MACE-MPA-0 (machine-learned potential) run on ordered Sr0.5Ca1.5GeO4 (space group Pm), on the lattice of SrCa3Sn2O8 finished: lowest zone-centre optic mode frequency (negative when imaginary) = -190.9 1/cm
HSE06 run on Cl3 Rb1 V1 (space group P63/mmc) (remark: not the ground state) finished: maximum spin magnetic moment on a single atom = 2.638 μB [measured: ordered moment 2.31 μB (for V, neutron diffraction)]
rigid-ion Morse (force field) run on Co1 Mg1 O2 (space group P4/mmm) (remark: not the ground state) finished: C44 = 106.0 GPa, Poisson's ratio from the Hill-averaged bulk and shear moduli = 0.251, polycrystalline longitudinal elastic wave velocity vl = 7.663 km/s, transverse acoustic velocity vT in polycrystalline form = 4.417 km/s, elastic Debye temperature θD = 688.6 K
HSE06 run on cubic BAs (space group F-43m), -1% biaxial strain in the (110) plane (remark: without LO-TO splitting) finished: ω_max(Γ) = 738 1/cm [measured: unstrained BAs (zinc blende, F-43m): highest zone-centre phonon 698 cm⁻¹ (single crystal, 294 K, Raman spectroscopy)]
LDA run on TiPt2S6 (space group C2/m) finished: calculated band gap = 0.5 eV
LDA run on ordered Ga0.8Al0.2P0.4As0.6 (space group R3m), +3% biaxial strain in the (0001) plane, other dimensions held finished: calculated band gap = 0.4 eV
OFR2 run on C2 Pt1 Sc1 (space group P4/nmm) finished: volume per atom = 12 Å3/atom
PBEsol run on Cs1 Li1 Mg1 S2 (space group I-4m2) finished: lowest zone-centre optic mode frequency (negative when imaginary) = 60.53 1/cm, average ε∞ = 4.023, directionally averaged long-wavelength refractive index = 2.006, optical anisotropy Δn (ne − no) = -0.044
r2SCAN run on N5 Nb3 Ta1 V1 (space group P3m1) finished: volume per atom = 10 Å3/atom
AM05 run on ordered Ba3Sn0.5Ge0.5O (space group Fm-3m) finished: Hill-averaged shear modulus GH = 26.67 GPa, VRH Young's modulus = 65.32 GPa, highest Gamma-point phonon wavenumber of the calculated cell = 292.9 1/cm, Poisson's ratio from the Hill-averaged bulk and shear moduli = 0.224, polycrystalline longitudinal elastic wave velocity vl = 3.658 km/s, transverse acoustic velocity vT in polycrystalline form = 2.181 km/s
r2SCAN run on Au2 K1 P1 Se4 (space group I222) finished: calculated smallest valence-to-conduction band gap at the same k-point = 1.272 eV
r2SCAN run on molybdenum mononitride (space group P63/mmc) finished: lattice parameter along the a axis = 2.845 Å, lattice parameter c = 11.39 Å, crystallographic density Dx = 9.142 g/cm^3, mean distance to the closest neighbouring atom = 2.156 Å, shortest bond length from Mo to its first coordination sphere = 2.137 Å, largest Mo–ligand distance in the first coordination shell = 2.212 Å [measured: MoN (hexagonal): density 9.18 g/cm³ (theoretical (full) density)]
PBEsol run on ordered In0.4Sc0.6N (space group R3m), on the lattice of Ga2Sc3N5 (remark: without LO-TO splitting) finished: ω_max(Γ) = 764 1/cm
vdW-DF-cx run on Br4 Cs2 I2 Sr1 Zn1 (space group I4/mmm) (remark: without LO-TO splitting) finished: ω_max(Γ) = 177 1/cm
HSE06 run on Be4SO3 (space group P-43m) finished: volume per atom = 9 Å3/atom
LDA run on ordered Sc0.5Ga0.5N (space group Cm), -1% uniaxial strain along [010] finished: calculated band gap = 1.9 eV